Crystal  Symmetry  System  Method  Atomic volume [Å^3/atom]  lab value
Mn2Al2C3  R-3m  -  GGA-PBEsol  10  -
triclinic MoLa<sub>3</sub>O<sub>6</sub>  P-1  -  r2SCAN meta-GGA  17  -
cubic ordered In<sub>0.25</sub>Ga<sub>0.75</sub>Sb  P-43m  -  r2SCAN+rVV10  30  -
orthorhombic CuF (cuprous fluoride)  Cmcm  -  r2SCAN meta-GGA  12  -
hexagonal ordered Ti<sub>3</sub>Cr<sub>3</sub>Ge<sub>1.5</sub>Si<sub>0.5</sub>Sb  P-6  -  r2SCAN meta-GGA  16  -
Ta2Ni3Si  P63/mmc  -  r2SCAN meta-GGA  13  -
Nb10Ge7  P-31m  -  r2SCAN meta-GGA  17  -
CoCO3F  P2/m  -  r2SCAN+U+rVV10  13  -
tetragonal Ga<sub>3</sub>Ti<sub>2</sub>  P4/m  no spin  r2SCAN meta-GGA  15  Ga3Ti2 (P4/m): volume 15.84 Å³/atom (diffraction)
ZnTaN2  R3m  -  r2SCAN meta-GGA  12  -
tetragonal AlPd<sub>6</sub>FeB  P4/n  -  r2SCAN meta-GGA  14  -
orthorhombic YC (yttrium monocarbide)  Cmc2<sub>1</sub>  -  r2SCAN+rVV10  17  -
orthorhombic MoLa<sub>3</sub>S<sub>6</sub>  Pnnm  -  HSE06+D3  22  -
monoclinic ReTi<sub>2</sub>Al<sub>3</sub>La<sub>3</sub>Sr<sub>3</sub>O<sub>18</sub>  Cm  -  HSE06 hybrid DFT  11  -
monoclinic MoNi<sub>3</sub>O<sub>6</sub>  C2/m  -  r2SCAN+U  11  -
orthorhombic TiHf<sub>2</sub>O<sub>5</sub>  Pca2<sub>1</sub>  -  r2SCAN+U  12  -
tetragonal Fe<sub>2</sub>MnBaK<sub>2</sub>O<sub>6</sub>  I-42d  -  r2SCAN+U  16  -
hexagonal Al<sub>10</sub>Mn<sub>3</sub>  P6<sub>3</sub>/mmc  -  r2SCAN meta-GGA  15  -
trigonal Mn<sub>3</sub>SrS<sub>4</sub>  P3<sub>1</sub>21  -  r2SCAN meta-GGA  23  -
monoclinic TaRuLi<sub>2</sub>O<sub>6</sub>  Pc  -  r2SCAN meta-GGA  10  -
rhombohedral PtGeO<sub>3</sub>  R-3m  -  r2SCAN meta-GGA  12  -
tetragonal Ga<sub>3</sub>Co<sub>2</sub>  P4/mmm  -  r2SCAN meta-GGA  14  -
LaV2Cu2  Pmmm  -  r2SCAN meta-GGA  18  -
Ge3As2Se3  R-3m  -  r2SCAN+rVV10  26  -
tetragonal CuCo<sub>2</sub>O<sub>4</sub> (copper cobaltite)  I4<sub>1</sub>/amd  -  r2SCAN meta-GGA  9  -
orthorhombic Fe<sub>2</sub>Lu<sub>3</sub>Si<sub>2</sub>As  Cmcm  -  r2SCAN meta-GGA  18  -
orthorhombic BiGa<sub>5</sub>P<sub>4</sub>  Pca2<sub>1</sub>  -  r2SCAN+rVV10  22  -
Mn4NiSi5  P212121  -  r2SCAN meta-GGA  12  -
tetragonal PdNi<sub>4</sub>Co<sub>4</sub>  I4/mmm  -  r2SCAN meta-GGA  11  -
triclinic Cu<sub>6</sub>B<sub>12</sub>O<sub>25</sub>  P1  -  r2SCAN+U  9  -
TaNiB  Pnma  -  r2SCAN meta-GGA  11  -
ZnAl2SnO6  P1  -  r2SCAN+rVV10  10  -